DFT results

Compound  Space group  Case  Theory  Remark  Result  experiment
BaPd2Cd  Pmmn  -  HSE  -  calculated band-gap energy 0.0 eV  -
Mg2GdPd  I4/mmm  -  LDA (VWN)  -  total magnetic moment per atom 0.0 μ_B/atom  -
D022 TaPd3  I4/mmm  -0.5% biaxial strain in the (110) plane  r²SCAN  -  a-axis length 3.899 Å; unit-cell parameter c 7.974 Å; ρ_calc 13.70 g/cc; mean nearest-neighbour distance 2.745 Å; shortest Pd–neighbor distance in the first coordination shell 2.745 Å; maximum first-shell bond length around palladium 2.789 Å  unstrained TaPd3 (TiAl3 type (DO22), I4/mmm): a = 3.89 Å
Hf4Rh4Sb3As  P-43m  -  r²SCAN  -  formation energy -1.1 eV per atom  -
In2AuSb  Amm2  -  WC  -  N(E) within ~0.2 eV of EF 0.367 states/eV per atom; average Fermi velocity 8.373 10⁵ m/s  -
ZnSiO3  Amm2  on the lattice of ZnGeO3  GGA-PBEsol  -  mean nearest-neighbour distance 1.740 Å; average of the 4 shortest interatomic distances from the Si site 1.690 Å  -
palmierite-type strontium orthovanadate  -  +1.5% (0001) biaxial strain  CHGNet 0.3.0 (machine-learned potential)  -  mean atomic volume 15 Å3/atom  unstrained Sr3V2O8 (R-3m): volume 14.10 Å³/atom (diffraction)
PtNi  Pmmn  +1% uniaxial strain along [001]  GGA-PBEsol  doubtful  average Fermi velocity 2.508 10⁵ m/s  -
Rh2CoPtAl4  R-3m  +2% biaxial strain in the (0001) plane  LDA  -  total magnetic moment per atom 0.1 μ_B/atom  -
V3Mn2ReCo3Pt3  P-1  -  PBEsol+DMFT  -  largest long-lived d-shell local moment in the paramagnetic state 1.834 μB; instantaneous d-shell moment (maximum over sites) 2.626 μB; mass enhancement m*/m 2.799  -
V3WSi2C6  P3m1  P3m1 order with 33% unlike pairs  GGA-PBEsol  doubtful: the average over energy may be far from the value at the Fermi level itself, and can even change the other way  N(E) within ~0.4 eV of EF 0.513 states/eV per atom  -
Hf3O5  C2/c  -  GGA-PBEsol  -  formation energy -3.2 eV per atom  -
ordered Hf0.5Zr0.5Mg2  Immm  -  GGA-PBEsol  -  N(E) within ~0.2 eV of EF 0.849 states/eV per atom  -
Hf5MoIr4  P4/mmm  -  GGA-PBEsol  without LO-TO splitting  maximum zone-center phonon frequency (no LO-TO splitting) 207 cm⁻¹  -
lithium hexahydridoplatinate(IV) (Li2PtH6)  Fm-3m  -  HSE  -  mean atomic volume 8 Å3/atom  -
CsCrSe2  R-3m  -  OFR2  -  hole effective mass (harmonic mean over directions) 1.419 m0; highest spin moment of any atom 3.080 μB  -
CsRbLi2Br4  Imm2  -  vdW-DF-C09  -  mean atomic volume 31 Å3/atom  -
YWP3  Cmcm  -  GGA-PBEsol  -  calculated band-gap energy 0.0 eV  -
NaLiZnSe2  P3m1  -  SevenNet-0+D3(BJ) (machine-learned potential)  -  single-crystal elastic constant C44 17.09 GPa; Poisson's ratio (Voigt–Reuss–Hill average) 0.290; longitudinal wave velocity of the polycrystalline aggregate 3.762 km/s; transverse wave speed cT in a polycrystalline solid 2.044 km/s; elastic-constant Debye temperature TD 249.2 K  -
La3C2  R-3m  P = 5 GPa  SG4  -  calculated band-gap energy 0.0 eV  -
BaSrCrNbO6  F-43m  magnetic ordering: ferromagnetic  PBEsol+SOC  -  highest spin moment of any atom 2.641 μB; largest absolute orbital contribution to an atom's magnetic moment 0.037 μB  -
Sr2SnTe3  P-3m1  -  GGA-PBEsol  -  mean atomic volume 35 Å3/atom  -
MgZrHg  P4/nmm  -  HSE  -  N(E) within ~0.2 eV of EF 0.436 states/eV per atom  -
TaCoRu  P63/mmc  -  MACE-MPA-0 (machine-learned potential)  without LO-TO splitting  maximum zone-center phonon frequency (no LO-TO splitting) 231 cm⁻¹  -